Calculated properties

With PBE, we obtain for Co2MnO4 in I41/amd, no. 141 a calculated E_g (direct) of 0.554 eV.
Calculations on aluminium tantalate in Cmmm, no. 65 (+5.4% shear strain between [100] and [001]) with GW (G0W0 from PBE) yield a calculated E_g (direct) of 3.520 eV.
With HSE06, we obtain for AlN in F-43m a calculated E_g (direct) of 5.733 eV. Experiment gives AlN (F-43m) a smallest direct gap of 5.93 eV (film, spectroscopic ellipsometry).
With LDA+U, we obtain for O6Sr2TiZr in Amm2, no. 38 a calculated E_g (direct) of 3.233 eV.
Calculations on Ge5N8Si in Pm, no. 6 (at 20 GPa) with HSE06@PBE yield a calculated E_g (direct) of 4.344 eV.
With HSE06, we obtain for lonsdaleite (C) in P63/mmc a calculated E_g (direct) of 6.321 eV. Experiment gives C (diamond, Fd-3m) a smallest direct gap of 7.4 eV (298 K).
With GW (G0W0 from PBEsol), we obtain for CoSiV in F-43m, no. 216 (-3% biaxial strain in the (001) plane, other dimensions held) a calculated E_g (direct) of 1.625 eV.
With r2SCAN, we obtain for BRbSe3 in P21/c, no. 14 (+1.6% biaxial strain in the (100) plane, other dimensions held) a calculated E_g (direct) of 1.999 eV.
With HSE06@PBE, we obtain for a 2D form of indium(III) iodide a calculated E_g (direct) of 2.842 eV.
Calculations on Al3Ga2Sb5 in I-4m2, no. 119 (at 6 GPa) with PBE+D3 yield a calculated E_g (direct) of 0.813 eV.
Calculations on GaK3O3 in C2/m, no. 12 with PBE yield a calculated E_g (direct) of 2.872 eV.
With HSE06@PBE, we obtain for ReNCl4 in I4 a calculated E_g (direct) of 2.269 eV.
Calculations on BrMg2P in R3m, no. 160 (-3% biaxial strain in the (11-20) plane) with GW (G0W0 from PBE) yield a calculated E_g (direct) of 1.187 eV.
Calculations on GeSi in P-6m2, no. 187 (-1.5% biaxial strain in the (10-10) plane) with GW (G0W0 from PBE) yield a calculated E_g (direct) of 0.962 eV.
Calculations on calcium carbonate in Pnma, no. 62 (+1.6% biaxial strain in the (001) plane) with HSE06@PBE yield a calculated E_g (direct) of 7.067 eV.
With HSE06@PBE, we obtain for SSeZn2 in P63mc, no. 186 a calculated E_g (direct) of 2.630 eV.